Simulation summary

HgTlInSnBr4 (Cm); DFT (PBEsol); bulk modulus 20 GPa
SrCuH3 (Cmc2_1); DFT (PBEsol); bulk modulus 47 GPa
Ag2CdGeS2Se2 (Fmm2); SevenNet-l3i5 (machine-learned potential); bulk modulus 48 GPa
Pd2InAl (P4/mmm); HSE06 hybrid DFT; bulk modulus 141 GPa
Li2Tl2STeSe2 (P1); HSEsol; bulk modulus 32 GPa
TaMoCo2 (Cmmm); DFT (PBEsol); bulk modulus 261 GPa
LaYRhPd (Amm2); PET-OMat-S (machine-learned potential); bulk modulus 77 GPa
ScNi (R-3m); PET-OMAD-S (machine-learned potential); bulk modulus 111 GPa
CaMg2H6 (P4/mmm); PET-OMAD-S (machine-learned potential); bulk modulus 44 GPa
Zr2Sn3S4Se6 (P3m1); rVV10; bulk modulus 36 GPa
Sc2Se3 (R-3c); PET-MAD-S 1.6 (machine-learned potential); bulk modulus 70 GPa
Sr2Mg2Au2Si3Ge (C2); PET-OMat-S (machine-learned potential); bulk modulus 65 GPa
Hf2NiSn3 (R-3m); HSE06 hybrid DFT; bulk modulus 113 GPa
AlIn2AuO6 (P-1); HSE06 hybrid DFT; bulk modulus 179 GPa
Ti3Mo2Cu (P4/mmm); optPBE-vdW; bulk modulus 146 GPa
BaMg2Bi2 (I4/mmm); DFT (PBEsol); bulk modulus 34 GPa
Nb5Pt (Cmmm); PET-OMat-S (machine-learned potential); bulk modulus 188 GPa
B4As3P (P-43m); GFN1-xTB (tight binding); bulk modulus 156 GPa
Ga3B2NAs4 (R3m); PET-MAD-S 1.6 (machine-learned potential); bulk modulus 103 GPa
CdPbAs2 (P-4m2); r2SCAN meta-GGA; bulk modulus 49 GPa
Zr2Mo3Ir (R-3m); DFT (PBEsol); bulk modulus 220 GPa
TiAl3 (P63/mmc); PET-OMAD-S (machine-learned potential); bulk modulus 96 GPa; vs observed: TiAl3 (I4/mmm): bulk modulus 97 GPa (ultrasonic pulse echo)
CdMg2SeTe2 (C222); vdW-DF (remark: doubtful: the cell is unstable against strain in DFT); bulk modulus 38 GPa
MgCdH2O2F2 (Pm); DFT (PBEsol); bulk modulus 89 GPa